Simulation summary

Fe8Co2SnGe [I4/mmm] by HSE06 → theoretical energy gap 0.00 eV
ScGa2 [Cmcm] by PET-OMAD-S (machine-learned potential) (remark: without LO-TO splitting) → highest-frequency Γ mode without LO–TO splitting 264 1/cm
NbZr3Ti2N6 [P-3m1] by HSE12 → atomic volume 10.8 A^3/atom
AgLa2Y [I-4m2] by PET-MAD-S 1.6 (machine-learned potential) (remark: without LO-TO splitting) → highest-frequency Γ mode without LO–TO splitting 121 1/cm
NaAuC2 [C2/m] by CAM-B3LYP → theoretical energy gap 4.30 eV
La2PdNiSb2 [P-6m2] by HSE06 → average DOS within approximately ±0.2 eV of the Fermi level 0.317 states/eV per atom
MgCd2SSe2 [Immm] by PBEsol → formation energy -0.75 eV/atom
L12-ordered CoPt3, sheared by +3.6% between the [110] and [001] axes by PBEsol (remark: without LO-TO splitting) → highest-frequency Γ mode without LO–TO splitting 211 1/cm
La3Sn [Pm-3m] by PBEsol → average DOS within approximately ±0.4 eV of the Fermi level 1.155 states/eV per atom, GH 27.01 GPa, Young's modulus (Voigt–Reuss–Hill average) 68.45 GPa, C11 73.51 GPa, C12 36.80 GPa, C44 34.99 GPa
GaPO4 (gallium phosphate) [F-43m] by PBEsol → atomic volume 18.8 A^3/atom [measured: GaPO4 (P3121): volume 12.60 Å³/atom (173 K, diffraction)]
Nb2RuAl3 [R-3m] by LDA → atomic volume 15.0 A^3/atom
BaLaPt2Bi2 [P-3m1] by PBEsol → formation energy -0.84 eV/atom
BaMgAl3 [I-4m2], +2% uniaxial strain along [100], other dimensions held by r2SCAN → average DOS within approximately ±0.2 eV of the Fermi level 0.355 states/eV per atom, energy relative to the unstrained structure 2.652 meV atom⁻¹, uniaxial stress (tension positive) 1.668 GPa
RbSnH [Ama2] by PBEsol (remark: doubtful) → hole effective mass mh* harmonically averaged over directions 0.648 m₀
MoPtO4 [I4_1md] by PBEsol → atomic volume 11.1 A^3/atom
Mg4Ga2AsPN8 [Pm] by PET-MAD-S 1.6 (machine-learned potential) → GH 87.15 GPa, Young's modulus (Voigt–Reuss–Hill average) 220.4 GPa, maximum phonon frequency at Γ (simulation cell) 900.6 1/cm, mixing enthalpy with respect to Pmn21 Mg2GaPN4 and Pmn21 Mg2GaAsN4 4.215 meV atom⁻¹, VRH Poisson's ratio 0.265, aggregate compressional wave velocity VP 8.106 km/s